Simulation summary

We ran PBEsol+SOC on L21 MnCo₂Ge (biaxially strained by +3% in the (001) plane, cell otherwise fixed) and found that its total magnetic moment per atom is 1.25 Bohr magnetons per atom. As measured, unstrained MnCo2Ge (Fm-3m) has a saturation moment per atom of 1.278 μB (saturation magnetisation).
When CrAs₂Se₆ (space group R3) ((0001) biaxial strain, ε = +1.6%) is calculated with HSE06, the total magnetic moment per atom is 0.22 Bohr magnetons per atom.
When YMnCuP₂ (space group I4̄m2) is calculated with PBEsol (remark: not the ground state), the total magnetic moment per atom is 0.34 Bohr magnetons per atom.
When RbIrSbO₆ (space group P312) (strained +5.4% in shear between [112̄0] and [0001]) is calculated with vdW-DF-C09, the total magnetic moment per atom is 0.15 Bohr magnetons per atom.
When Mn₃P (space group I4̄) is calculated with PBEsol, the total magnetic moment per atom is 0.21 Bohr magnetons per atom.
When MnVO4 (space group Pmc21) is calculated with PBEsol, the total magnetic moment per atom is 0.64 Bohr magnetons per atom.
When SmSeF (space group P4/nmm) (keeping the SmSF lattice) is calculated with HSE06, the total magnetic moment per atom is 1.67 Bohr magnetons per atom.
When Ti2Ag (space group Cmcm) is calculated with v2-sregTM, the total magnetic moment per atom is 0.30 Bohr magnetons per atom.
We ran HSE06 on Ag2CrGaO4 (space group C2/m) and found that its total magnetic moment per atom is 0.00 Bohr magnetons per atom.
We ran r2SCAN on ErAuAg (space group I4mm) and found that its total magnetic moment per atom is 0.96 Bohr magnetons per atom.
We ran HISS on TiCo₆Si₅ (space group Cmmm) (at 6 GPa) and found that its total magnetic moment per atom is 0.50 Bohr magnetons per atom.
We ran r2SCAN on CuFeBr2I2 (space group P1) (-1% biaxial strain in the (001) plane) and found that its total magnetic moment per atom is 0.00 Bohr magnetons per atom.